Computed values

1. Ni6GeSi5 (No. 6): SevenNet-0 (machine-learned potential) G_Hill 32.73 GPa, aggregate Young's modulus Y (VRH) 92.29 GPa
2. CaGeSi (R3m), (11-20) surface, 7.8 Å film: GGA-PBE mean density of states in a window of roughly ±0.2 eV centred on E_F 0.358 states/eV per atom
3. TiSnS3Se (P3m1), neutral Sn interstitial, 24-atom cell: GGA-PBEsol (remark: doubtful: the moment doesn't fit the electron count, so bands are partly filled on this k-mesh) net magnetic moment of the simulation cell (spin only) 0.676 μ_B, max. atomic spin moment m_s 0.135 μ_B
4. tetragonal MoO2, (001) slab, film 4.7 angstroms in thickness: GGA-PBEsol E_vac − E_F 3.17 eV [observed: MoO2 (monoclinic distorted rutile, P21/c): work function 5.15 eV (VLEED)]
5. SnTi5N6 (No. 12), lead-on-titanium substitution (Pb_{Ti}) (site 1 of 3), substituted fraction x = 1/10: DFT-LDA mean density of states in a window of roughly ±0.4 eV centred on E_F 0.394 states/eV per atom
6. Be3HgS2Se2 (R3m), (11-20) surface, 3.6 Å film: GGA-PBE VBM depth below vacuum 6.28 eV
7. VTiSe2Te2 (No. 6), 2D slab, 1 monolayer: DFT-LDA calculated band-gap energy 0.00 eV
8. In2MgSe4 (No. 166), silver-on-magnesium substitution (Ag_{Mg}), substituted fraction x = 1/4: PET-OMat-S (machine-learned potential) (remark: doubtful: it includes the strain energy of another functional's geometry) ΔE_sub 2.77 eV
9. TiNbO4 (Cmmm), (010) surface, 10.2 Å film: SevenNet-l3i5 (machine-learned potential) γ_surf 0.57 J m⁻²
10. Cu5Lu (No. 216), neutral copper vacancy defect (Vac_{Cu}) (6-fold site), 24-atom host supercell, Cu-rich regime: PET-MAD-S 1.6 (machine-learned potential) E_form 1.09 eV
11. SnCd2GeO6 (No. 146), neutral tin vacancy defect (Vac_{Sn}), 40-atom supercell, elemental reference states: r2SCAN meta-GGA E_form 10.42 eV
12. MgVAs2 (P63/mmc), Ag substituting for Mg, 1 in 8: SevenNet-l3i5 (machine-learned potential) ΔE_sub 0.86 eV
13. Ir3Ag (No. 221): GGA-PBEsol formation enthalpy 0.48 eV atom⁻¹
14. GeSb2Se4, As substituting for Se (next to 3 Sb) in a sheet, under +2.4% of biaxial strain in its plane, 25% As: DFT-LDA (remark: doubtful) net magnetic moment of the simulation cell (spin only) 0.005 μ_B, max. atomic spin moment m_s 0.001 μ_B
15. Ge3Si2C (No. 156): GGA-PBEsol mean density of states in a window of roughly ±0.2 eV centred on E_F 0.084 states/eV per atom
16. Ga3InSe3S (No. 156), tin-on-indium substitution (Sn_{In}), substituted fraction x = 1/4: PBE+D3(BJ) ΔE_sub 1.08 eV
17. GaLuO3 (No. 12), neutral native gallium interstitial (Ga_{i}), 30-atom supercell, elemental reference states: r2SCAN meta-GGA (remark: doubtful: it includes the strain energy of another functional's geometry) E_form 3.23 eV
18. NbTi2N3 (No. 139), (001) slab, film 19.2 angstroms in thickness: DFT-LDA E_vac − E_F 3.43 eV
19. MoWS2Se2 (No. 1), neutral sulfur vacancy defect (Vac_{S}) (site 3 of 4), supercell of 24 atoms: r2SCAN+D3(BJ) mean radial displacement of the defect's first coordination shell (positive outward) -0.043 Å, max. displacement of host atoms 0.069 Å
20. Al6YLa (No. 187), (11-20) slab, film 16.1 angstroms in thickness: GGA-PBE calculated band-gap energy 0.00 eV
21. InGaS2, sheet: GGA-PBEsol (remark: doubtful) electron affinity χ 4.55 eV
22. PdSeO3, neutral oxygen vacancy defect (Vac_{O}) (3-fold site) in a sheet, supercell of 20 atoms: GGA-PBE (remark: doubtful) electron affinity χ 4.79 eV
23. Mn2BaAs2 (No. 139), (101) slab, film 3.7 angstroms in thickness: AM05 (remark: not the ground state) mean density of states in a window of roughly ±0.2 eV centred on E_F 0.772 states/eV per atom, DOS spin polarization near E_F -22.40 %, max. atomic spin moment m_s 3.290 μ_B
24. Zr2SrBaO6 (No. 121), (100) slab, film 11.8 angstroms in thickness: GGA-PBE γ_surf 1.01 J m⁻²
25. Sn2SiGeO8 (No. 71): GGA-PBEsol calculated largest energy gap near the Fermi level 1.419 eV, calculated E_LUMO − E_HOMO 1.419 eV
26. AlInGaN3 (No. 12), (100) slab, film 7.5 angstroms in thickness: r2SCAN meta-GGA calculated band-gap energy 0.18 eV
27. Ba2ZnSb2 (C2/c), Hg substituting for Zn, 1 in 6: GGA-PBEsol ΔE_sub 0.23 eV
28. C14 YMg2, neutral yttrium-on-magnesium antisite defect (Y_{Mg}) (site 2 of 2), 36-atom host supercell, Y-rich regime: GGA-PBEsol E_form 0.36 eV
29. ThCr2Si2-type Pd2BaAs2 (No. 139): GGA-PBEsol V/N 20.7 Å³ per atom
30. GaIn3Se4 (No. 156), mercury-on-gallium substitution (Hg_{Ga}), substituted fraction x = 1/4: PBE+D3(BJ) (remark: doubtful: the moment doesn't fit the electron count, so bands are partly filled on this k-mesh) net magnetic moment of the simulation cell (spin only) 0.555 μ_B, max. atomic spin moment m_s 0.033 μ_B
31. GaN, film, in (110) orientation,, ~11 Å thick, outermost Ga replaced by In: PBE+D4 VBM depth below vacuum 4.65 eV
32. PtCuAl3 (P3m1): EAM (force field) (remark: doubtful: it relaxed to a cell whose proportions differ from the given one's by over 8%) lowest zone-centre optic mode frequency (negative when imaginary) 61.62 cm^-1